{"formula": "Cs2N3I", "sg": "#127", "xc": "DFT-PBEsol", "average volume per atom [Å^3/atom]": 29.2}
{"formula": "iridium palladium silicide (Ir2PdSi2)", "sg": "#127", "xc": "DFT (LDA)", "density of states within about 0.2 eV of the Fermi energy [states/eV per atom]": 0.332}
{"formula": "tellurium dioxide", "sg": "#5", "xc": "DFT-PBEsol", "calculated min. direct gap [eV]": 2.683, "measured": "TeO2 (alpha-TeO2 (paratellurite), P41212): smallest direct gap = 3.79 eV (powder, diffuse reflectance spectroscopy)"}
{"formula": "intermetallic Cr2MoFe", "sg": "#225", "xc": "DFT-PBEsol", "remark": "not the ground state", "softest optical mode frequency at q = 0 (negative if unstable) [1/cm]": 170.8}
{"formula": "magnesium calcium telluride (MgCaTe2)", "sg": "#123", "xc": "hybrid DFT (HSE06)", "calculated min. direct gap [eV]": 1.393}
{"formula": "CaFCl", "sg": "#166", "xc": "LC-ωPBE", "calculated VBM–CBM gap [eV]": 12.56}
{"formula": "scandium indium gallium sulfide (Sc6In2GaS3)", "sg": "#12", "xc": "hybrid DFT (HSE06)", "incompressibility [GPa]": 84}
{"formula": "intermetallic YZnSn2", "sg": "#129", "case": "(001) plane strained biaxially by +0.5%", "xc": "DFT-PBEsol", "average volume per atom [Å^3/atom]": 22.5}
{"formula": "zirconium indium selenide (ZrInSe)", "sg": "#129", "xc": "DFT (r2SCAN)", "average volume per atom [Å^3/atom]": 21.9}
{"formula": "Ba2H2AtCl", "sg": "P4mm", "xc": "r2SCAN+rVV10", "calculated VBM–CBM gap [eV]": 3.60}
{"formula": "intermetallic Y2Ni2Sn", "sg": "#71", "xc": "PBEsol+SOC", "density of states within about 0.2 eV of the Fermi energy [states/eV per atom]": 0.732}
{"formula": "barium rhodium aluminum silicide (BaRhAl4Si2)", "sg": "#123", "xc": "DFT-PBEsol", "elastic constant C33 [GPa]": 160.0, "elastic constant C44 [GPa]": 60.78, "ν_VRH": 0.247, "polycrystalline longitudinal elastic wave velocity vl [km/s]": 6.114, "transverse wave speed cT in a polycrystalline solid [km/s]": 3.543, "Debye temperature ΘD from the average sound velocity [K]": 441.1}
{"formula": "scandium nickel silicide (Sc2Ni2Si)", "sg": "#71", "case": "(001) plane strained biaxially by -1.5%", "xc": "HSE12s", "average volume per atom [Å^3/atom]": 15.0}
{"formula": "intermetallic ScHfZr3", "sg": "#8", "case": "(001) plane strained biaxially by +1.6%", "xc": "PET-OMat-S (machine-learned potential)", "total energy per atom referenced to zero strain [meV atom⁻¹]": 4.216, "direction-averaged in-plane stress σip (positive for tension) [GPa]": 1.779}
{"formula": "strontium indium oxide (Sr2In2O5)", "sg": "#12", "xc": "DFT-PBEsol", "static dielectric constant": 15.1}
{"formula": "tungsten molybdenum selenide (W3MoSe8)", "sg": "#187", "xc": "PBE0", "calculated VBM–CBM gap [eV]": 2.10}